Simulation summary

HSE06 predicts that HfZr2TiO8 [P-42m] (-0.5% biaxial strain in the (100) plane) has a calculated smallest direct gap of 5.145 eV.
evGW0@r2SCAN predicts that B6P2AsSb3 [#156] has a calculated smallest direct gap of 1.475 eV.
r2SCAN gives LaCuS2 [#156] a calculated smallest direct gap of 2.186 eV.
LDA gives Ca2SnTe3 [#71] (-1% [010] uniaxial strain) a calculated smallest direct gap of 1.203 eV.
LDA predicts that ordered Sr3Si0.5Ge0.5O [#44] (remark: doubtful: the gap is so narrow that the bands may be crossed or inverted) has a calculated smallest direct gap of 0.051 eV.
PBEsol predicts that Ag3TaS3Se [#160] has a calculated smallest direct gap of 2.252 eV.
r2SCAN gives ordered Mg0.5Cd0.5S [#123] a calculated smallest direct gap of 2.030 eV.
SCAN predicts that Au3TaTe4 [#215] has a calculated smallest direct gap of 1.425 eV.
HSE06 predicts that Mg4Bi2O [I4/mmm] has a calculated smallest direct gap of 1.058 eV.
GLLB-SC predicts that ordered Al0.5In0.5GaS2Se [#1] (+2.4% strain along the [010] axis, no transverse cell relaxation) has a calculated smallest direct gap of 1.901 eV.
sX-LDA gives r-boron nitride [#160] (-1% [11-20] uniaxial strain) a calculated smallest direct gap of 5.900 eV. In the lab, BN (hexagonal (layered), P63/mmc) shows a smallest direct gap of 6.42 eV (film, 300 K, photocurrent excitation spectroscopy).
HSE06+D3(BJ) gives PdGeS4 [#12] a calculated smallest direct gap of 1.591 eV.
HSE06 gives Li2CaSi [F-43m] a calculated smallest direct gap of 1.454 eV.
HISS gives CdInAlSe3Te [#1] (+2.4% [100] uniaxial strain) a calculated smallest direct gap of 2.472 eV.
TPSSh predicts that Pb3Ge2Se2Te3 [#44] has a calculated smallest direct gap of 0.896 eV.
r2SCAN gives Ga3Al2AsSb4 [Imm2] (-0.75% uniaxial strain along [010]) a calculated smallest direct gap of 0.653 eV.
DD-r2SCANH gives BaScGeF [P4/nmm] (+2% biaxial strain in the (110) plane, other dimensions held) a calculated smallest direct gap of 1.666 eV.
DD-r2SCANH predicts that Cs2RbRhCl6 [#225] has a calculated smallest direct gap of 5.501 eV.
HSE06+D3 gives BeMn2O8 [P-3m1] a calculated smallest direct gap of 2.628 eV.
r2SCAN gives ordered Sc0.5In0.25Al0.25N [#99] ((001) in-plane biaxial strain of +1.5%) a calculated smallest direct gap of 0.820 eV.
HSE06 predicts that CsRbS [#216] has a calculated smallest direct gap of 3.372 eV, a Hill-averaged shear modulus G_H of 6.41 GPa, a Young's modulus E in the Hill approximation of 17.14 GPa, a c11 of 30.03 GPa, a c12 of 11.16 GPa and a c44 of 4.93 GPa.
HSE06 gives AuAlSe2 [#84] a calculated smallest direct gap of 4.089 eV.
r2SCAN predicts that BaCuAs [#187] (lattice fixed to that of BaPdAs) (remark: doubtful: the gap is so narrow that the bands may be crossed or inverted) has a calculated smallest direct gap of 0.667 eV.
LC-ωPBE predicts that lanthanum fluoride selenide (LaSeF) [#166] has a calculated smallest direct gap of 8.428 eV. In the lab, LaSeF (P4/nmm) shows a band gap of 2.2 eV.